First-principles data

[DFT-PBEsol] Ga₂AlN₃ [P6₃mc, hexagonal], +2.25% [0001]/[112̄0] shear strain: lowest optical phonon at the zone centre (negative if imaginary) = 79.52 cm⁻¹, mean electronic relative permittivity = 5.350, long-wavelength refractive index (mean over directions) = 2.313
[SevenNet-l3i5 (machine-learned potential)] TiPb₃O₆ [P4/mmm, tetragonal]: volume = 14.3 Å³/atom
[DFT-PBE] TaMo3 [P4/mmm]: density of states within about 0.2 eV of the Fermi level = 0.496 states/eV per atom
[MS2] LaPt2GeGa [Pmm2] (remark: doubtful: it includes the strain energy of another functional's geometry): formation energy = -1.02 eV/atom
[DFT-PBE] ordered Hf₀.₅Ti₀.₅O₂ [P2₁, monoclinic], (001) in-plane biaxial strain of -0.75%: theoretical smallest direct gap = 2.603 eV
[DFT-PBEsol] YScN2 [R-3m]: volume = 12.7 Å³/atom
[PET-MAD-S 1.6 (machine-learned potential)] ordered AgInSe₀.₅Te₁.₅ [Pm, monoclinic], Pm ordering, 58% unlike pairs: shear modulus (Hill average) = 11.29 GPa, Young's modulus (Hill average) = 31.00 GPa, highest zone-centre vibration of the computed cell = 226.2 cm⁻¹, energy relative to the C2 order = 33.71 meV/atom
[PBE+D3] calcite-type sodium nitrate, (0001) in-plane biaxial strain of +1.2%: volume = 12.8 Å³/atom; vs experimental value: unstrained NaNO3 (R-3c): volume = 12.50 Å³/atom (diffraction)
[DFT-PBE] 19H-silicon carbide, (101̄0) in-plane biaxial strain of +0.5%: theoretical smallest direct gap = 3.074 eV; vs experimental value: unstrained SiC (3C, F-43m): smallest direct gap = 6.0 eV (298 K)
[EAM (force field)] CoNi₄Cu₅ [P6̄m2, hexagonal], under an applied pressure of 10 GPa: volume = 10.8 Å³/atom
[DFT (LDA)] ordered Sc₀.₅In₀.₂₅Al₀.₂₅N [C2/m, monoclinic], +2.25% [010]/[100] shear strain: theoretical smallest direct gap = 1.754 eV
[DFT-r2SCAN] InGaNAs [P3m1, trigonal], (112̄0) in-plane biaxial strain of +1%: density of states within about 0.2 eV of the Fermi level = 0.085 states/eV per atom, energy relative to the unstrained cell = 2.080 meV/atom, mean in-plane stress, positive in tension = 1.762 GPa
[DFT-PBEsol] Si₅C₃ [P4̄3m, cubic]: lowest optical phonon at the zone centre (negative if imaginary) = 239.2 cm⁻¹
[PET-OMat-S (machine-learned potential)] Ni₃O₄ spinel, (001) in-plane biaxial strain of +2% (remark: without LO-TO splitting): highest zone-center phonon frequency = 565 cm-1
[PBE+U] K2NiSi2O6 [Fdd2]: formation energy = -2.59 eV/atom
[HSE06@PBE] ordered CsAuI₁.₅Cl₁.₅ [Fmm2, orthorhombic], uniaxial [001] strain of +1.2%: theoretical band gap = 1.02 eV
[HSE06@PBE] Cs₄CdPb₃Br₁₂ [Im3̄m, cubic], (001) in-plane biaxial strain of -1.2%: theoretical smallest direct gap = 2.871 eV
[PW91] WSeTe [P6₃mc, hexagonal] (remark: doubtful: it includes the strain energy of another functional's geometry): formation energy = -0.28 eV/atom
[DFT-PBE] ordered Sn₀.₂₅Si₁.₂₅Ge₀.₅C [P3m1, trigonal], (101̄0) in-plane biaxial strain of -1.5%: lattice constant c = 17.10 Å, density = 4.365 g/cm³, mean distance to the nearest neighbour = 1.975 Å, shortest distance from Ge to its first shell of neighbours = 2.259 Å, longest distance from Ge to its first shell of neighbours = 2.364 Å, strain normal to the (10-10) plane = 0.906 %
[PBE+D3(BJ)] NbWS₂Se₂ [P6̄m2, hexagonal]: formation energy = -0.85 eV/atom
[DFT-r2SCAN] ordered PbZr₀.₅Ti₀.₅O₃ [P4mm, tetragonal]: bulk modulus = 108 GPa; vs experimental value: PbZr0.5Ti0.5O3 (alloy): bulk modulus = 76 GPa (ceramic, sample possibly porous)
[DFT-r2SCAN] half-Heusler NbCoSb (remark: without LO-TO splitting): highest zone-center phonon frequency = 226 cm-1
[MACE-MPA-0 (machine-learned potential)] K3As5O9 [P31m]: lowest optical phonon at the zone centre (negative if imaginary) = 51.71 cm⁻¹
[DFT-HSE06] ordered In₀.₂₅Ga₀.₇₅S [P3m1, trigonal]: theoretical band gap = 2.11 eV
[PBE+U] EuHfCu₇ [C2/m, monoclinic]: lattice constant a = 4.997 Å, lattice constant b = 8.623 Å, lattice constant c = 12.86 Å, β of the conventional cell = 97.90 °
[GLLB-SC] Cd₃Mg₃S₅Te [P3m1, trigonal]: theoretical band gap = 1.03 eV
[DFT-PBEsol] wurtzite cadmium selenide, uniaxial [0001] strain of +3%: volume = 28.3 Å³/atom; vs experimental value: unstrained CdSe (P63mc): volume = 28.05 Å³/atom (diffraction)
[DFT-PBE] ZnGaAlO4 [Imma], +2.4% biaxial strain in the (001) plane: mean electron effective mass = 0.28 m_e
[GFN1-xTB (tight binding)] ZrMoS₄ [P6̄m2, hexagonal] (remark: doubtful: it relaxed to a cell whose proportions differ from the given one's by over 8%): elastic constant C33 = 75.89 GPa, elastic constant C44 = 7.28 GPa, Poisson's ratio (Hill average) = 0.331
[Buckingham (force field)] titanium dioxide (TiO₂) [P3₁21, trigonal], (0001) in-plane biaxial strain of +2.4%: volume = 21.6 Å³/atom; vs experimental value: unstrained TiO2 (P42/mnm): volume = 10.41 Å³/atom (diffraction)
[DFT-PBE] Cs4PbSnSe6 [Cm], +3% biaxial strain in the (001) plane: longest distance from Cs to its first shell of neighbours = 4.594 Å, strain normal to the (001) plane = -1.877 %
[DFT-PBE] zircon-type scandium phosphate [I4₁/amd, tetragonal], uniaxial [110] strain of -0.75% (remark: doubtful): mean electron effective mass = 2.46 m_e